Computed values

P21/m Nb2Se3(10-1) on Ibam Ba2ZnBi2(010)
functional: r²SCAN+rVV10
d_min (film–substrate): 3.11 Å
interface dipole: 1.87 eV

Al2Ti3O in P4_132
functional: r2SCAN
shear modulus of elasticity: 112 GPa
E-modulus: 271 GPa

ML WS2 in contact with VS2
functional: r²SCAN+rVV10
work of adhesion W_adh for rigid separation: 0.317 J m-2
interfacial separation d_int: 3.30 Å
WF of the contact: 5.63 eV
sheet-induced vacuum level shift: -0.197 eV

interface of ZnTe0.125Se0.875 with Zn0.8125Hg0.1875Se, strained to ZnTe0.125Se0.875 (001)
functional: HSE06 with spin–orbit coupling
ΔE_c (Zn0.8125Hg0.1875Se relative to ZnTe0.125Se0.875): -0.490 eV
ΔE_v (ZnTe0.125Se0.875 relative to Zn0.8125Hg0.1875Se): 0.0844 eV
calculated bandgap of ZnTe0.125Se0.875: 2.07 eV
calculated bandgap of Zn0.8125Hg0.1875Se: 1.67 eV

Fm-3m Pt(111) on I4122 CdAs2(100), fit 2
functional: r²SCAN+rVV10
remark: this method failed a lab check: work of separation
work per unit area to separate the interface into two free surfaces: 1.90 J m-2

face-centered cubic Pd(110) with a body-centered cubic Na(110) overlayer, coincidence cell 4
functional: r²SCAN+rVV10
work per unit area to separate the interface into two free surfaces: 2.09 J m-2
d_min (film–substrate): 2.72 Å
junction contact potential: -1.89 eV

Zn2CaAs2 in P-3m1
functional: HSE06 with spin-orbit coupling where it matters, at 300 K
density of states effective mass of holes calculated with the HSE06 hybrid functional: 0.31 m0

SiO2(100) (P4_12_12) contacted by hexagonal Nb5N6(10-10), coincidence cell 3
functional: r²SCAN+rVV10 with HSE06 band edges
remark: this method failed a lab check: a barrier's change between two metals on one substrate
electron Schottky barrier: 2.94 eV
hole Schottky barrier: 4.61 eV

ML HfS2 in contact with W(110)
functional: r²SCAN+rVV10
remark: the sheet didn't stay whole
work of adhesion W_adh for rigid separation: 2.38 J m-2
interfacial separation d_int: 2.05 Å
WF of the contact: 4.94 eV
sheet-induced vacuum level shift: -0.110 eV

rock-salt lanthanum monotelluride in Fm-3m
functional: r2SCAN
atomic volume: 34.2 Å^3/atom
experiment: volume 32.91 Å³/atom (diffraction)

orthorhombic Rb2PtS2(011) with a fcc Cu(110) overlayer, coincidence cell 2
functional: r²SCAN+rVV10
remark: this method failed a lab check: work of separation
work per unit area to separate the interface into two free surfaces: 0.877 J m-2

rhombohedral LaAlO3(10-14) with a cubic Ir(110) overlayer
functional: r²SCAN+rVV10
d_min (film–substrate): 1.98 Å
interface dipole: 0.593 eV

TaN contact on GaSb(110)
functional: r²SCAN with HSE06 band edges
remark: this method failed a lab check: a barrier's change between two contacts on one III–V crystal; this method failed a lab check: a barrier's change between two nitrides or other such compounds on Si or Ge
electron Schottky barrier: 0.498 eV
hole Schottky barrier: 0.0391 eV

AlCo6Si(112) surface in P4/mmm
functional: r2SCAN
γ_surf: 2.14 J m-2

Fm-3m Pt(110) on Pmc21 ScAlN2(110) [wurtzite (10-10)]
functional: r²SCAN+rVV10
d_min (film–substrate): 2.08 Å
interface dipole: 1.82 eV

TiLaGe3(10-10) surface in P6_3/mmc
functional: r2SCAN
γ_surf: 1.15 J m-2

interface of GaSb0.25As0.75 with GaAs, strained to GaSb0.25As0.75 (001)
functional: HSE06 with spin–orbit coupling
ΔE_c (GaAs relative to GaSb0.25As0.75): -0.0286 eV
ΔE_v (GaSb0.25As0.75 relative to GaAs): 0.177 eV
calculated bandgap of GaSb0.25As0.75: 0.863 eV
calculated bandgap of GaAs: 1.01 eV

tetragonal BaHfN2(001) with a cubic TiN(100) overlayer, coincidence cell 2
functional: r²SCAN+rVV10
remark: this method failed a lab check: work of separation
work per unit area to separate the interface into two free surfaces: 0.614 J m-2

P-6m2 WC(10-10) on F-43m CdSe(100)
functional: r²SCAN+rVV10 with HSE06 band edges
remark: this method failed a lab check: a barrier's change between two metals on one substrate
electron Schottky barrier: 0.191 eV
hole Schottky barrier: 1.20 eV

Bi2Se3/CdI2 bilayer
functional: HSE06 with r²SCAN's spin-orbit shift
calculated bandgap of CdI2: 3.12 eV
calculated bandgap of Bi2Se3: 0.915 eV

monoclinic La2Si2O7(001) with a cubic CoGa(111) overlayer, coincidence cell 2
functional: r²SCAN+rVV10
remark: this method failed a lab check: work of separation
work per unit area to separate the interface into two free surfaces: 1.32 J m-2

ZnMgSe2 in I-42d
functional: r2SCAN
shear modulus of elasticity: 22 GPa
E-modulus: 59 GPa

C2/m NbAs2(20-1) on Fm-3m BaO(100)
functional: r²SCAN+rVV10
d_min (film–substrate): 3.27 Å
interface dipole: 1.72 eV

ZrSe2 on Mo0.5W0.5Se2
functional: r²SCAN+rVV10 with HSE06 band edges
remark: this method failed a lab check: barrier for holes
ΔE_v (Mo0.5W0.5Se2 relative to ZrSe2): 0.498 eV